HSE06 run on magnesium tantalum oxide MgTa5O12 in C2 (remark: doubtful: it includes the strain energy of another functional's geometry) finished: enthalpy of formation = -2.65 eV per atom
optPBE-vdW run on Be3Cd5Se6Te2 in R3m (remark: doubtful: it includes the strain energy of another functional's geometry) finished: enthalpy of formation = -0.48 eV per atom
GAM run on α-WO3 in P4/nmm finished: enthalpy of formation = -1.74 eV per atom [observed: WO3 (P21/c): formation enthalpy -842.9 kJ/mol]
LDA run on LiClF in I4/mmm (remark: doubtful: it includes the strain energy of another functional's geometry) finished: enthalpy of formation = -2.00 eV per atom
MS2 run on Mg-Ta-Sc compound Mg2Ta2Sc in I4/mmm finished: enthalpy of formation = 0.24 eV per atom
LAK run on Pb2OSe in P4/nmm (remark: doubtful: it includes the strain energy of another functional's geometry) finished: enthalpy of formation = -0.89 eV per atom
PET-OMat-S (machine-learned potential) run on barium tin germanide Ba3Sn2Ge2 in Immm finished: enthalpy of formation = -0.56 eV per atom
PBEsol run on Ga3PBi2 in P4/mmm finished: enthalpy of formation = 0.11 eV per atom
MACE-MPA-0 (machine-learned potential) run on yttrium scandium indium nitride Y6ScInN8 in P2/m finished: enthalpy of formation = -1.50 eV per atom
PET-OMat-S (machine-learned potential) run on ytterbium palladium boride YbPd3B2 in P6/mmm finished: enthalpy of formation = -0.39 eV per atom
PET-OMat-S (machine-learned potential) run on Co-Fe compound CoFe5 in Amm2 finished: enthalpy of formation = 0.06 eV per atom
MACE-MPA-0 (machine-learned potential) run on Mo-Co-Pd-Pt compound Mo5CoPd3Pt in Pmm2 finished: enthalpy of formation = -0.02 eV per atom